MgCd2S2Se (I-4m2)
functional: DFT-LDA
volume: 24.1 Å³/atom

ScHf4Ti (Amm2)
functional: MS2
N(E) within ~0.2 eV of E$_{F}$: 0.691 states/eV per atom

tetragonal MnAuRhTa (I$\bar{4}$m2)
functional: PBEsol+SOC
N(E) within ~0.4 eV of E$_{F}$: 0.635 states/eV per atom
largest single-site spin moment (m$_{max}$): 2.844 μB
maximum on-site orbital magnetic moment (absolute value): 0.055 μB

orthorhombic Hg$_{3}$ZnS$_{3}$Te (Pmn2$_{1}$)
functional: PET-OMat-S+D3(BJ) (machine-learned potential)
K$_{0}$: 53 GPa

YAlO3 (Pnma), -0.8% biaxial strain in the (001) plane
functional: GGA-PBEsol
volume: 10.0 Å³/atom
experiment: unstrained YAlO3 (P63/mmc): volume = 12.34 Å³/atom (diffraction)

tetragonal PbHgCu$_{2}$S$_{4}$ (I$\bar{4}$2m), pressurized to 4 GPa
functional: GGA-PBEsol
N(E) within ~0.2 eV of E$_{F}$: 0.237 states/eV per atom

tetragonal AlAgMg$_{2}$Se$_{4}$ (I$\bar{4}$2m), (001)-plane biaxial strain: +1.6%
functional: DFT-LDA
calculated smallest direct gap: 1.672 eV

stannite SnCoCu$_{2}$S$_{4}$
functional: r²SCAN+rVV10
remark: not the ground state
total magnetic moment per atom: 0.37 Bohr magnetons per atom

WRu3O8 (Immm)
functional: HSE12s+SOC
remark: doubtful
calculated energy gap: 0.25 eV

GaAl3P3As (Amm2)
functional: N12-SX
calculated energy gap: 2.08 eV

rhombohedral ZnRh$_{3}$Sr$_{2}$ (R$\bar{3}$m)
functional: rev-vdW-DF2
N(E) within ~0.4 eV of E$_{F}$: 0.911 states/eV per atom

monoclinic Mg$_{4}$Cd$_{2}$S$_{5}$O (Cm)
functional: GGA-PBEsol
remark: doubtful
average electronic part of the relative permittivity: 4.909
long-wavelength refractive index n$_{∞}$ averaged over polarisation directions: 2.216

CaMgGe (P4/nmm)
functional: GGA-PBEsol
remark: without LO-TO splitting
maximum zone-center phonon frequency (no LO-TO splitting): 285 cm-1

tetragonal AuTa$_{8}$ (I4/mmm)
functional: HSE03
calculated energy gap: 0.00 eV

hexagonal ZnCuNb (P$\bar{6}$m2)
functional: GGA-PBEsol
remark: without LO-TO splitting
maximum zone-center phonon frequency (no LO-TO splitting): 256 cm-1

H2CdO2 (Cm)
functional: BEEF-vdW
calculated smallest direct gap: 1.998 eV